Calculated properties

Calculations on La₂Rh₃Ga₉ [Cmcm, No. 63] with DFT (r2SCAN) yield a G of 63 GPa and a Young's modulus of elasticity of 160 GPa. Calculations on Li₄LuSc₃C₂O₄ [R3̄m, No. 166] (window: 50 140) with DFT (r2SCAN) yield a volume-normalized sum of IR mode intensities from 50 to 140 cm⁻¹ of 0.00 km/mol per Å³ and a highest Γ-point phonon frequency without LO–TO splitting of 709 cm-1. With DFT (r2SCAN), we obtain for the (10-1) surface of MoO3 [Pbcn] (remark: perhaps lowered by a distortion) a surface energy of 0.5 J m-2. With DFT (r2SCAN), we obtain for LaSn₆Ru₃IrTe₆ [R3, No. 146] a G of 51 GPa and a Young's modulus of elasticity of 127 GPa. With DFT (r2SCAN), we obtain for P₂O₅ [C2/c, No. 15] (temperature: 300, grain: 20) a largest principal value of the r2SCAN BTE lattice thermal conductivity tensor at 300 K of 28.87 W/(m·K), a r2SCAN-BTE orientationally averaged lattice thermal conductivity at 300 K in the isotopically pure limit of 21.71 W/(m·K), a four-phonon scattering rate of heat-carrying phonons normalized to their total rate at 300 K (Boltzmann equation, r2SCAN functional) of 8.6 %, a phonon mean free path at which the normalized cumulative κ_L reaches 0.5 (BTE with r2SCAN, T = 300 K) of 36.8 nm, a r2SCAN phonon thermal conductivity in the a direction at 300 K from Boltzmann transport theory of 16.89 W/(m·K) and a κ_ph(300 K) parallel to b from the Peierls–Boltzmann equation at the r²SCAN level of 19.77 W/(m·K). With r2SCAN+rVV10, we obtain for Na₂S₅ [Pnma, No. 62] an E_f of -0.6 eV atom⁻¹. In the lab, Na2S5 (Pnma) shows a formation enthalpy of -410 kJ/mol (powder, 298.15 K, experimental value quoted from the National Bureau of Standards tables). With DFT (r2SCAN), we obtain for Na₂TiF₆ [R3, No. 146] a bulk modulus B of 31 GPa. Calculations on PaC [Fm3̄m, No. 225] (spin-orbit: if heavy) with the bands' velocities (r2SCAN, with PBEsol's spin-orbit correction) yield an unscreened plasma frequency (r2SCAN, spin-orbit corrected where applicable) of 5.43 eV. Calculations on As2SeS2 [Pnma] (window: 150 450) with HSE06+D3 yield a Raman shift of the strongest line from 150 to 450 cm⁻¹ calculated with HSE06 of 264 cm-1, a Raman scattering efficiency of the strongest peak in the 150–450 cm⁻¹ range (HSE06) of 4913.4 10⁻⁹ per cm and steradian, a HSE06 Raman efficiency summed over all non-longitudinal modes between 150 and 450 cm⁻¹ of 13072.7 10⁻⁹ per cm and steradian, an area of the dominant Raman band in the 150–450 cm⁻¹ window normalised to the whole-spectrum area, from the HSE06 hybrid functional of 30 % and a highest zone-centre vibrational wavenumber from HSE06, excluding the LO shift of 406 cm-1. With r2SCAN+rVV10, we obtain for ScAsSe₃ [P6₃/m, No. 176] an E_f of -1.0 eV atom⁻¹. With r2SCAN+rVV10, we obtain for LiMg₃Pd₃GeSb₂ [Imm2, No. 44] a G of 35 GPa and a Young's modulus of elasticity of 93 GPa. With DFT (r2SCAN), we obtain for Hf₄TaN₄ [I4/m, No. 87] a G of 158 GPa and a Young's modulus of elasticity of 395 GPa. Calculations on Ga₂Te₅ [C2/m, No. 12] with an independent-particle absorption spectrum (r2SCAN+rVV10, shifted to HSE06's gap) yield a zero-frequency birefringence at the independent-particle level of 0.913, a spread in the absorption edge across light polarizations of 0.28 eV, a n(0) (IPA) of 3.58, an ion-clamped dielectric constant within the independent-particle approximation (IPA) of 12.81, a maximum theoretical power conversion efficiency (PCE) of a solar absorber layer 50 nm thick of 9.1 % and a calculated absorption onset offset E_onset − E_g of 0.44 eV. Calculations on zincblende RuC with hybrid DFT (HSE06) yield a highest zone-centre vibrational wavenumber from HSE06, excluding the LO shift of 577 cm-1, a HSE06-calculated scattering efficiency S of the strongest Raman band above 50 cm⁻¹ of 1090.4 10⁻⁹ per cm and steradian, a HSE06 differential Raman cross section per unit volume summed over all non-LO lines above 50 cm⁻¹ of 1090.4 10⁻⁹ per cm and steradian, a HSE06 area fraction of the strongest peak in the Raman spectrum of 100 % and an ω of the strongest Raman mode in HSE06 of 577 cm-1. Calculations on ZrTi5N6 [C2/m] with DFT (r2SCAN) yield a net spin moment of 0.0 Bohr magnetons per atom. Calculations on Ra₂U₂O₇ [Cmcm, No. 63] with r2SCAN+U yield a calculated direct band gap of 1.74 eV.